DFT results

| Formula | Space group | System | Method | Remark | Highest zone-center phonon frequency [cm⁻¹] | observed |
|---|---|---|---|---|---|---|
| L12 ScPt3 | Pm-3m | on the lattice of TiPt3 | PBE | without LO-TO splitting | 245 | - |
| rhombohedral Hg₂AsI | R3m | - | PBE+D3(BJ) | without LO-TO splitting | 189 | - |
| Al2NP | R3m | +1% uniaxial strain along [1-100] | LDA | without LO-TO splitting | 650 | - |
| tetragonal Mn₂ScNaO₆ | I4̄2m | - | MACE-MPA-0 (machine-learned potential) | not the ground state; without LO-TO splitting | 621 | - |
| AlB2-type yttrium diboride | P6/mmm | -3% uniaxial strain along [11-20] | PBEsol | without LO-TO splitting | 690 | - |
| monoclinic MnAg₂LuO₄ | C2/m | - | SevenNet-0 (machine-learned potential) | without LO-TO splitting | 565 | - |
| wurtzite ZnO | P63mc | +3% biaxial strain in the (0001) plane, other dimensions held | PBEsol | without LO-TO splitting | 493 | ZnO (P63mc): highest zone-centre phonon = 552 cm⁻¹ (the silent B1 mode, at 10 K, by inelastic neutron scattering, on a single crystal) |
| YNiBi | F-43m | on the lattice of YPdBi | PBE | without LO-TO splitting | 140 | - |